Formula  Space group  expt.  Functional  Remark  Result
NbNiTe2  Pmna  -  GGA-PBE  -  ρ 6.90 g/cc; decomposition energy ΔEd (compound minus competing phases) -38 meV per atom; atomization energy per atom 4.59 eV atom⁻¹; D(EF) 0.62 per eV per atom
Co2Sr3O5I2  C2/m  -  HSE  -  theoretical smallest valence-to-conduction band separation at the same k-point 1.57 eV
CrCuF6  P2/c  -  PBE+U  -  ΔHf -2.4 eV atom⁻¹
InTlP2Se6  P-1  volume = 26.06 Å³/atom (175 K, diffraction)  r2SCAN+rVV10  -  volume per atom 27 Å³ per atom
ferroelectric lithium tantalate  -  -  GGA-PBE  -  net magnetic moment μ 0.0 μ_B/atom
CoLi2O3  Fddd  -  HSE  -  ρ 4.26 g/cc
Y12Pd2Cd3  I4/mmm  -  r²SCAN  -  theoretical band gap 0.0 eV
WTl4O5  I-4  -  r²SCAN  -  volume per atom 25 Å³ per atom
NbCo4Pt5  Pmmm  -  PBE with spin-orbit coupling in second variation  -  magnetocrystalline anisotropy energy density K calculated with PBE 0.29 MJ/m³; E_MCA per magnetic atom from DFT-PBE 0.063 meV; PBE orbital magnetic moment of the most magnetic atom 0.154 μ_B
Li3BO3 (lithium orthoborate)  R3  -  HSE  -  theoretical band gap 6.9 eV
Pa4CoHo2O14  C2/m  -  r2SCAN+U  4f moments left out  largest site-resolved magnetic moment 2.72 μ_B; saturation magnetization 0.00 T; lowest energy among non-FM spin configurations, referenced to FM -1 meV per magnetic atom
CaEuGd2O5  Cmcm  -  GGA-PBE  -  volume per atom 15 Å³ per atom
CsNaBe2F6  I4/mmm  -  r²SCAN  -  ΔHf -3.3 eV atom⁻¹
Fe2GdLaO6  Pmc21  -  r2SCAN+U  the magnetic order is undecided  net magnetic moment μ 0.0 μ_B/atom
SrBeF4  I41/a  -  GGA-PBE  -  theoretical smallest valence-to-conduction band separation at the same k-point 7.61 eV
Sr2CrOsO6  P4/mcc  -  r2SCANh  -  volume per atom 12 Å³ per atom
Zn7Sm2  Cmcm  -  GGA-PBE  -  bulk modulus 68 GPa
Eu2Cu2SiAs  Pc  -  r²SCAN  -  largest site-resolved magnetic moment 6.72 μ_B; saturation magnetization 1.27 T; abs(P(EF)) 58 %; lowest energy among non-FM spin configurations, referenced to FM 2 meV per magnetic atom
GaInCs2Br6  Fm-3m  -  rev-vdW-DF2  -  ΔHf -1.2 eV atom⁻¹
Tb2Se2S  Immm  -  r2SCAN+rVV10  -  ρ 6.07 g/cc; decomposition energy ΔEd (compound minus competing phases) 46 meV per atom
Mn4Ca3O8  C2  -  r²SCAN  -  theoretical smallest valence-to-conduction band separation at the same k-point 0.76 eV
BaVS3 (barium vanadium sulfide)  F222  -  r²SCAN  -  net magnetic moment μ 0.0 μ_B/atom
Gd2EuS4  I-42d  -  GGA-PBE  -  ΔHf -2.1 eV atom⁻¹
Rb3Mn4CuP4  Amm2  -  r²SCAN  -  volume per atom 22 Å³ per atom